* CrRh2 (P63/mmc): SCAN+rVV10 electronic density of states near the Fermi level (within about 0.2 eV) 0.718 states/eV per atom
* C4Hf2VW (Pmmm): PBEsol+DMFT largest long-lived d-shell local moment in the paramagnetic state 0.309 Bohr magnetons, instantaneous d-shell moment (maximum over sites) 1.803 Bohr magnetons, mass enhancement m*/m 1.167
* Co2CuMnN (P4/mmm): r2SCAN+rVV10 electronic density of states near the Fermi level (within about 0.2 eV) 0.564 states/eV per atom, spin polarization near E_F -55.42 %, maximum local spin moment 3.214 Bohr magnetons
* CaCdCl2O2Pb (Cm): r2SCAN+rVV10 V/N 20.3 Å3/atom
* GeSi6C (R3m), at 5 GPa: MS1 V/N 17.5 Å3/atom
* BaInLa2N (P4/mmm): DFT-HSE06 bulk elastic modulus 55 GPa
* ordered Ga0.4Al0.6As0.6Sb0.4 (Imm2): DFT-r2SCAN V/N 25.3 Å3/atom
* CdI4Li2 (C2/m): DFT-PBEsol V/N 32.7 Å3/atom
* InLi2SScSe4Zn (Cm): r2SCAN+D3(BJ) (remark: doubtful: it includes the strain energy of another functional's geometry) heat of formation -1.27 eV per atom
* AlB2-type calcium disilicide (P6/mmm), at 2.5 GPa: mBEEF theoretical VBM–CBM gap 0.00 eV; vs lab value: CaSi2 (6-layer polytype, R-3m) at ambient pressure: band gap 0 eV (metallic, no gap)
* AgH6InRu (P312): DFT-PBEsol V/N 9.8 Å3/atom
* beta-tin, +1.2% equibiaxial strain in (100): PET-OMat-S (machine-learned potential) strain energy E_s 1.131 meV atom⁻¹, average in-plane stress (tensile positive) 0.516 GPa
* Au2CuTa4 (Cmmm): DFT-HSE06 bulk elastic modulus 209 GPa
* ordered ZnYCuAs1.5P0.5 (Cm), -1% equibiaxial strain in (001): r2SCANh+SOC theoretical VBM–CBM gap 0.40 eV
* half-Heusler AsCdNa: DFT-PBEsol bulk elastic modulus 45 GPa
* Al2HfN2 (R-3m), lattice parameters set to Sc2HfN2 values: HSE06+D3(BJ) theoretical VBM–CBM gap 0.00 eV